Volume, by material and method

CsPb2Cl5 (I4/mcm): calculated: LDA 27.53 Å³/atom; PET-OMat-S (machine-learned potential) 32.83 Å³/atom; PBEsol+D3 28.98 Å³/atom | expt.: 30.19 Å³/atom (223 K, diffraction)
zinc-blende FeN (F-43m): calculated: r2SCAN 9.314 Å³/atom; PBEsol 9.097 Å³/atom; PBE 9.477 Å³/atom | expt.: 9.99 Å³/atom (diffraction)
B2 RhIn: calculated: PBE 16.97 Å³/atom; r2SCAN 16.45 Å³/atom; PBEsol 16.23 Å³/atom | expt.: 16.32 Å³/atom (diffraction)
C5H5NO (P41212): calculated: HSE06+D3 9.299 Å³/atom; rVV10 9.043 Å³/atom; r2SCAN+D3(BJ) 8.982 Å³/atom | expt.: 8.40 Å³/atom (295 K, diffraction); 8.73 Å³/atom (295 K, diffraction); 8.82 Å³/atom (295 K, diffraction); 9.12 Å³/atom (295 K, diffraction)